Calculated properties

r²SCAN gives Mn2NbSn (Fm-3m) a decomposition energy ΔEd (compound minus competing phases) of -4 meV per atom and a DOS at EF of 0.39 per eV per atom.
r²SCAN gives LaAu4Si2 (Cmmm) a formation enthalpy of -0.53 eV per atom.
r²SCAN predicts that Mn2CoP2 (P-4m2) has a site magnetic moment (max.) of 3.41 Bohr magnetons, a magnetization of 0.00 T, a Fermi-level spin polarization magnitude of 0.0 % and an E(lowest non-FM order) − E(FM) of -33 meV per magnetic atom.
GGA-PBE predicts that Be4AlBN2 (R-3m) has a volume per atom of 7.6 Å³/atom.
r²SCAN predicts that BaNi3O6 (C2/m) has a formation enthalpy of -1.50 eV per atom.
r²SCAN+rVV10 predicts that TeOF2 (Pnma) has a formation enthalpy of -1.85 eV per atom.
r²SCAN+rVV10 predicts that Ag2WO4 (Fddd) has a ρ of 7.30 g/cm3, a decomposition energy ΔEd (compound minus competing phases) of 56 meV per atom and an atomization energy per atom of 5.11 eV per atom. Experiment gives Ag2WO4 (high-temperature, Pnn2) a density of 7.88 g/cm³.
r²SCAN+rVV10 gives CsNaPtSb2 (Cmcm) a ρ of 6.32 g/cm3, a decomposition energy ΔEd (compound minus competing phases) of 32 meV per atom and an atomization energy per atom of 3.27 eV per atom.
r²SCAN+U predicts that MnTiCl5 (P2/c) has a ρ of 2.63 g/cm3 and a decomposition energy ΔEd (compound minus competing phases) of 6 meV per atom.
r²SCAN predicts that CoO(OH) (Pmn21) (no spin) has a formation enthalpy of -1.23 eV per atom.
r²SCAN gives BaFeH8 (I-4m2) a volume per atom of 9.3 Å³/atom.
r²SCAN+rVV10 predicts that spinel CuCr2Se4 has a magnetic moment per atom of 0.75 μ_B/atom. When it is measured, the saturation moment per atom is 0.68 μB (5 K, magnetometry).
r²SCAN+rVV10 predicts that AgAuBr3Cl (C2) has a magnetic moment per atom of 0.00 μ_B/atom.
r²SCAN+rVV10 gives NaGeIrO5 (C2/c) a ρ of 6.47 g/cm3, an atomization energy per atom of 4.82 eV per atom and a DOS at EF of 0.262 per eV per atom.
r²SCAN predicts that YAl(HF2)3F3 (R3) has a volume per atom of 12.0 Å³/atom.
r²SCAN predicts that KCr5Te8 (C2/m) has a volume per atom of 27.6 Å³/atom.
r²SCAN predicts that LiBePO4 (I2_12_12_1) has a formation enthalpy of -2.61 eV per atom.
r²SCAN predicts that Ca2MnGe2 (I4_1/amd) has a magnetic moment per atom of 0.01 μ_B/atom.
GGA-PBE predicts that Hf3Ga11 (P4/mmm) has a ρ of 8.69 g/cm3, a decomposition energy ΔEd (compound minus competing phases) of 23 meV per atom, an atomization energy per atom of 3.74 eV per atom and a DOS at EF of 0.36 per eV per atom.
r²SCAN+U predicts that CsFeCrF7 (P2_1) has a volume per atom of 15.0 Å³/atom.
r²SCAN gives EuNi4Cu (P63/mmc) a volume per atom of 13.9 Å³/atom.
r²SCAN gives orthorhombic LaScO3 (Pnma) a rigidity modulus of 86 GPa and an E of 221 GPa.
r²SCAN gives Zr5CdPb3 (P6_3/mcm) a volume per atom of 22.7 Å³/atom.
HSE predicts that LaAuTe (Pnma) has a computed direct gap Eg^dir of 0.19 eV.